Calculated properties

formula  space group  theory  remark  result  measured
SiSe2  P-3m1  HSE06+D3  -  calculated least direct gap 1.90 eV; density 5.11 g/cm³; energy above competing phases 53 meV/atom  SiSe2 (phase not stated): density 3.665 g/cm³
In4Te3  Pnnm  HSEsol  -  calculated least direct gap 0.53 eV; density 6.38 g/cm³; energy above competing phases 11 meV/atom  band gap 0.48 eV
GaLuO3  P63cm  HSE06  -  calculated least direct gap 4.60 eV; calculated band gap with spin-orbit coupling 4.58 eV; density 8.19 g/cm³; energy above competing phases 14 meV/atom  GaLuO3 (phase not stated): density 8.8 g/cm³
SrSbF5  Pbcm  HSE06  -  calculated least direct gap 6.33 eV; calculated band gap with spin-orbit coupling 6.13 eV  -
CrSCl  Pmmn  HSE06  -  calculated least direct gap 1.88 eV  -
MgTeO4  P21/c  HSE06  -  calculated least direct gap 3.44 eV; density 5.38 g/cm³; energy above competing phases -51 meV/atom  -
ordered Hg0.2Cd0.8Te  R3m  HSE06  -  calculated least direct gap 0.97 eV; density 6.05 g/cm³; energy above competing phases 1 meV/atom  Hg0.2Cd0.8Te (alloy, F-43m): band gap 1.05 eV (300 K, optical transmission)
CdSmCsSe3  Cmcm  HSE06  4f levels left out  calculated least direct gap 3.01 eV  band gap 2.45 eV (single crystal, (001) face)